Calculations on WNbZrSnS8 (space group P-1) with HSE06 yield a computed energy band gap of 0.0 eV.

With vdW-DF3-opt2, we obtain for Ba6AlGaO10 (space group I-42m) a density of states N(E) averaged over approximately E_F ± 0.4 eV of 0.937 states/eV per atom.

Calculations on TaF4 (space group I4/mmm) (-2% isotropic strain within the (001) plane) with r²SCAN+D3(BJ) yield a strain perpendicular to the (001) plane of -0.501 %.

Calculations on MnFe7 (space group Fm-3m) (using the MnNi7 cell parameters) with r²SCAN yield a net magnetic moment μ of 2.7 μB per atom.

Calculations on CdZn4S4Se (space group R3m) with LDA yield an average volume per atom of 20 A^3/atom.

Calculations on ZrMoSe4 (space group P-6m2) (using the TiMoSe4 cell parameters) with r²SCAN+rVV10 yield a density of states N(E) averaged over approximately E_F ± 0.2 eV of 0.190 states/eV per atom.

Calculations on BeCaSnSiP4 (space group I-4) with PET-MAD-S 1.6 (machine-learned potential) yield a G_H of 13.63 GPa, a VRH Young's modulus of 38.23 GPa, an elastic constant C11 of 79.80 GPa, an elastic constant C12 of 53.75 GPa, an elastic constant C13 of 56.95 GPa and an elastic constant C33 of 93.12 GPa.

Measurements on MgSiO3 (Pbca) at ambient pressure find a volume of 10.40 Å³/atom (diffraction). With r²SCAN, we obtain for high-pressure clinoenstatite (MgSiO3) (space group C2/c) (at 2 GPa) an average volume per atom of 10 A^3/atom.

With r²SCAN, we obtain for La2BiO2 (space group I4/mmm) a density of states N(E) averaged over approximately E_F ± 0.4 eV of 0.159 states/eV per atom.

With EV93, we obtain for BeAgAuSiS4 (space group I-4) a hole effective mass (harmonic mean over directions) of 1.141 m₀.

Calculations on CaSiO2S (space group P4mm) with PBEsol (remark: doubtful) yield a hole effective mass (harmonic mean over directions) of 1.274 m₀.

Calculations on Mg2CdNd (space group Fm-3m) with MACE-MPA-0 (machine-learned potential) yield a compression modulus of 42 GPa.